Simulation summary

Compound; Symmetry; Case; Method; Remark; Result; experimental value
orthorhombic BrCl3PdTl2; Amm2, no. 38; +1.6% uniaxial strain along [001]; PBEsol; without LO-TO splitting; highest Γ-point phonon frequency 327 cm⁻¹; -
cubic CuMgTiZn; F-43m, no. 216; +2% biaxial strain in the (110) plane; r²SCAN; -; "average DOS within approximately ±0.2 eV of the Fermi level 0.510 states/eV per atom; Fermi-surface average of vF 4.334 10⁵ m/s; strain energy 7.953 meV/atom; mean biaxial stress (tension positive) 4.017 GPa"; -
tetragonal Ni2P2Ti; I4/mmm, no. 139; -; PBEsol; -; theoretical band gap 0.00 eV; -
trigonal GaIn2NSb2; P3m1, no. 156; -; MACE-MPA-0 (machine-learned potential); -; "GH 13.92 GPa; Young's modulus (Voigt–Reuss–Hill average) 38.41 GPa; elastic modulus C11 70.00 GPa; elastic modulus C12 47.92 GPa; elastic modulus C13 37.67 GPa; elastic modulus C33 91.90 GPa"; -
wurtzite AlN; P63mc; -1.6% biaxial strain in the (11-20) plane; PBEsol; -; "strain energy 6.630 meV/atom; mean biaxial stress (tension positive) -6.245 GPa"; -
rhombohedral Ag2Au3Ca; R3m, no. 160; -; PBEsol; -; "longitudinal sound speed in the polycrystalline material 3.577 km s⁻¹; transverse acoustic velocity vT in polycrystalline form 1.705 km s⁻¹; Debye temperature from elastic constants 213.1 K"; -
SrGa3Al; I4mm; -; PET-OMAD-S (machine-learned potential); -; average volume per atom 20.8 Å^3/atom; -
monoclinic CoTe5; P2/m, no. 10; at 3 GPa; HISS; -; average DOS within approximately ±0.2 eV of the Fermi level 0.463 states/eV per atom; -
orthorhombic Al2In2P3Sb; Pmm2, no. 25; -; PBEsol; -; "longitudinal sound speed in the polycrystalline material 5.177 km s⁻¹; transverse acoustic velocity vT in polycrystalline form 2.836 km s⁻¹; Debye temperature from elastic constants 323.1 K"; -
tetragonal Cu2InMg; P4/mmm, no. 123; -; PBEsol; -; "elastic modulus C13 82.80 GPa; elastic modulus C33 104.5 GPa; elastic modulus C44 55.60 GPa; direction-averaged Drude plasma frequency 7.914 eV; Drude ħω_p (ab-plane component) 7.564 eV; bare c-axis plasma frequency ωp,c 8.572 eV"; -
tetragonal Mo4RuW; P4/mmm, no. 123; -; HSE06; -; average DOS within approximately ±0.2 eV of the Fermi level 0.690 states/eV per atom; -
trigonal C4SiTaTi2; P3m1, no. 156; -0.8% uniaxial strain along [0001]; OFR2; -; average volume per atom 12.6 Å^3/atom; -
trigonal S5TeV2Zr; P3m1, no. 156; -; rVV10; -; K0 42 GPa; -
LiCu2Ge; Fm-3m; -; PBEsol; -; "average DOS within approximately ±0.2 eV of the Fermi level 0.230 states/eV per atom; Fermi-surface average of vF 10.84 10⁵ m/s; GH 45.90 GPa; Young's modulus (Voigt–Reuss–Hill average) 120.0 GPa; elastic modulus C11 125.3 GPa; elastic modulus C12 93.36 GPa"; -
Zn5SSe4; I-4m2; -; HSE06; -; theoretical band gap 2.57 eV; ZnS0.2Se0.8 (P63mc): band gap = 2.84 eV (nanostructure, UV-vis absorption edge)
orthorhombic SnS (tin monosulfide); Pnma, no. 62; +2.4% uniaxial strain along [001]; CHGNet 0.3.0 (machine-learned potential); doubtful: it relaxed to a cell whose proportions differ from the given one's by over 8%; "strain energy 0.379 meV/atom; uniaxial stress (tension positive) 0.219 GPa"; -
In3Al2P4N; R3m; -; GFN1-xTB (tight binding); -; K0 66 GPa; -
monoclinic Cu4S3Se3Zr2; Cm, no. 8; -; PET-OMat-S+D3(BJ) (machine-learned potential); -; lowest Γ-point phonon frequency excluding acoustic modes (imaginary reported as negative) 29.23 cm⁻¹; -
LaScRh; P4/nmm; -; PET-MAD-S 1.6 (machine-learned potential); doubtful: it relaxed to a cell whose proportions differ from the given one's by over 8%; formation enthalpy -0.67 eV atom⁻¹; -
orthorhombic Al2BGaP4; Pmm2, no. 25; -; HSE06; -; theoretical band gap 1.67 eV; -
gamma′-Co3Ta; -; -; MACE-MPA-0 (machine-learned potential); -; largest normal-mode wavenumber at the simulation cell's Brillouin-zone center 253.4 cm⁻¹; -
tetragonal Rh3TaTi4; P4/mmm, no. 123; -; PBEsol; -; average volume per atom 15.0 Å^3/atom; -
InN; F-43m; -; r2SCANh; -; theoretical band gap 0.42 eV; band gap = 0.61 eV (zincblende, direct)
rhombohedral Al2As5In3; R3m, no. 160; on the lattice of In3Al2P5; r²SCAN; -; "average nearest-neighbour interatomic distance 2.457 angstrom; average nearest-neighbor distance at the 4-coordinate As site 2.486 angstrom"; -
tetragonal AuBaIn3; I4mm, no. 107; -2% biaxial strain in the (110) plane; PET-MAD-S 1.6 (machine-learned potential); without LO-TO splitting; highest Γ-point phonon frequency 161 cm⁻¹; -
monoclinic YP5 (yttrium pentaphosphide); P2_1/m, no. 11; -0.8% uniaxial strain along [010]; HSE06; -; "theoretical minimum vertical band gap 1.362 eV; strain energy 0.670 meV/atom; uniaxial stress (tension positive) -1.328 GPa"; -
orthorhombic BBiGa3P3; Amm2, no. 38; -; MGGAC; -; hole eff. mass (directional harmonic avg.) 0.191 m_e; -
monoclinic AuCsS3; C2/c, no. 15; -; PBEsol; -; Debye temperature from elastic constants 122.9 K; -
orthorhombic AgGe2LaMg; F222, no. 22; -; HISS+SOC; -; average volume per atom 21.4 Å^3/atom; -
tetragonal Hf4HgPd; P4/mmm, no. 123; -; SevenNet-l3i5 (machine-learned potential); -; "GH 20.79 GPa; Young's modulus (Voigt–Reuss–Hill average) 59.04 GPa; elastic modulus C11 147.5 GPa; elastic modulus C12 108.3 GPa; elastic modulus C13 117.9 GPa; elastic modulus C33 127.1 GPa"; -
orthorhombic NbPd; Pmma, no. 51; -; PET-OMat-S (machine-learned potential); without LO-TO splitting; highest Γ-point phonon frequency 200 cm⁻¹; -
tetragonal CdMg2PtSr; I4mm, no. 107; -; HSE06; doubtful: it includes the strain energy of another functional's geometry; formation enthalpy -0.53 eV atom⁻¹; -